1. rock-salt RbCl (Fm3̄m): r2SCANh (remark: of the electrons alone, at long wavelengths) refraction index 1.49, birefringence 0.000; vs experiment: refractive index 1.4936 (cubic, at 589 nm)
2. chalcopyrite ZnSnP₂: r2SCAN+D3 (remark: of the electrons alone, at long wavelengths) refraction index 3.24, birefringence 0.00154
3. orthorhombic perovskite LaGaO₃: BLYP (remark: of the electrons alone, at long wavelengths) refraction index 2.24, birefringence 0.0253
4. cubic spinel ZnGa₂O₄: GGA-PBEsol (remark: of the electrons alone, at long wavelengths) refraction index 2.06, birefringence 0.000; vs experiment: refractive index 1.936 (spinel, single crystal, at 800 nm, ellipsometry)
5. rock-salt LiBr (Fm3̄m), geometry optimized with r2SCAN: GGA-PBEsol (remark: on the structure from r²SCAN, of the electrons alone, at long wavelengths) refraction index 1.87, birefringence 0.000; vs experiment: refractive index 1.784 (cubic, at 589 nm)
6. hambergite (Be₂(BO₃)(OH)): r2SCANh (remark: of the electrons alone, at long wavelengths) refraction index 1.58, birefringence 0.0711; vs experiment: refractive index 1.591 (hambergite, at 589 nm, single tabulated index), size of the birefringence 0.072 (hambergite, single crystal, at 589 nm, natural mineral)
7. chrysoberyl (BeAl₂O₄), geometry optimized with r2SCAN: r2SCAN with independent particles and HSE06's gap, at long wavelengths refraction index 1.69, birefringence 0.00670; vs experiment: refractive index 1.748 (chrysoberyl, natural mineral), size of the birefringence 0.009 (chrysoberyl, single crystal, approximate)
8. BaNiF₄ (Cmc2₁): revPBE (remark: of the electrons alone, at long wavelengths) refraction index 1.69, birefringence 0.181
9. 2H-MoSe₂: HSEsol (remark: of the electrons alone, at long wavelengths) refraction index 3.45, birefringence 1.39; vs experiment: refractive index 4.83 (2H, at 750 nm, Kramers-Kronig reflectivity), size of the birefringence 1.44 (layered, uniaxial, at 1550 nm, optically negative, spectroscopic ellipsometry)
10. BaYb2CuO5 (Pnma): B3LYP (remark: of the electrons alone, at long wavelengths) refraction index 2.07, birefringence 0.0677
11. SmNbO₄ (C2/c): DFT-LDA (remark: of the electrons alone, at long wavelengths) refraction index 2.23, birefringence 0.134
12. cassiterite (SnO₂), geometry optimized with r2SCAN: GGA-PBEsol (remark: on the structure from r²SCAN, of the electrons alone, at long wavelengths) refraction index 2.15, birefringence 0.0718; vs experiment: refractive index 2 (mean index), size of the birefringence 0.096 (cassiterite (tetragonal))
13. kyawthuite (BiSbO₄): revPBE (remark: of the electrons alone, at long wavelengths) refraction index 2.35, birefringence 0.184
14. scheelite-type CaMoO₄: BLYP (remark: of the electrons alone, at long wavelengths) refraction index 1.94, birefringence 0.00102; vs experiment: refractive index 1.97, size of the birefringence 0.011 (powellite, at 589 nm)
15. layered perovskite La₂Ti₂O₇ (P2₁): PBE0 (remark: of the electrons alone, at long wavelengths) refraction index 2.16, birefringence 0.0862
16. orthorhombic I (Cmce), on the r2SCAN+rVV10 structure: r²SCAN (remark: of the electrons alone, at long wavelengths) refraction index 3.29, birefringence 2.64; vs experiment: refractive index 3.34 (at 1800 nm)